PbBr2 (R-3m) / PBE / theoretical band-gap energy: 2.5 eV; vs experiment: PbBr2 (Pnma): band gap 4.23 eV (from exciton spectrum)
InGaPAs(11-20) (P3m1), thickness t = 6.1 Å / PBEsol / theoretical band-gap energy: 0.8 eV
CuSn4 (Ccce) / MS2 / theoretical band-gap energy: 0.0 eV
PtAgCu2 (Pmm2) / WC / theoretical band-gap energy: 0.0 eV
low cristobalite (SiO2), (001) facet, thickness t = 10.7 Å / HSE06 / theoretical band-gap energy: 5.4 eV; vs experiment: SiO2 (P3221): optical gap 8.5 eV (the onset of absorption, not the exciton's peak, at 80 K, by optical absorption, on a single crystal)
ZnSb2(001) (Pa-3), thickness t = 13.1 Å / optB88-vdW / theoretical band-gap energy: 0.0 eV
ZrTa2C3(010) (Pmmn), thickness t = 4.6 Å / PBE / theoretical band-gap energy: 0.0 eV
InGaAlN3(11-20) (P3m1), thickness t = 6.6 Å / HSE06@PBE / theoretical band-gap energy: 2.1 eV
α-quartz BeF2(0001), thickness t = 10.4 Å / PBE / theoretical band-gap energy: 6.9 eV
GaAl3O6 (R3) / PBE / theoretical band-gap energy: 4.5 eV; vs experiment: GaAl3O6 (alloy, R-3c): band gap 7.88 eV (film, XPS energy-loss onset)
B1 AlN(001), thickness t = 10.1 Å / PBE / theoretical band-gap energy: 3.3 eV; vs experiment: bulk AlN (2H, P63mc): band gap 6.05 eV (direct)
ScAl2InO6 (Cm) / HSE06 / theoretical band-gap energy: 4.1 eV
BaSrSi2N4 (Cmc2_1) / PBE / theoretical band-gap energy: 2.9 eV
Rb2KAsCl3F3 (Fmm2) / HSE06@PBE / theoretical band-gap energy: 4.6 eV
Mg3Zn2CdO6 (P31m), (10-10) surface, 14.9 Å film / HSEsol / theoretical band-gap energy: 3.1 eV
L12 Fe3Ge(111), thickness t = 6.3 Å / LDA / theoretical band-gap energy: 0.0 eV
CdZnS2(11-20) (R3m), thickness t = 6.0 Å / PBE0@PBE / theoretical band-gap energy: 3.7 eV
Hg2ZnTe3 (Imm2), (010) surface, 13.8 Å film / r2SCAN / theoretical band-gap energy: 0.9 eV
KCuBi2O6 (R32) / PBEsol / theoretical band-gap energy: 0.0 eV
orthorhombic CaF2(001), thickness t = 3.5 Å / PBE0@PBE / theoretical band-gap energy: 10.3 eV; vs experiment: bulk CaF2 (Fm-3m): band gap 12.0 eV
Pb4SeS3 (Pm-3m) / HSE06@PBE / theoretical band-gap energy: 0.8 eV
Cd2Al5 (I4/mmm) / PBEsol / theoretical band-gap energy: 0.0 eV
GaN / HSE06@PBE / theoretical band-gap energy: 3.2 eV; vs experiment: band gap 3.45 eV (298 K, direct)
MnWO4 (P2/c), (001) surface, 5.0 Å film / PBEsol / theoretical band-gap energy: 1.6 eV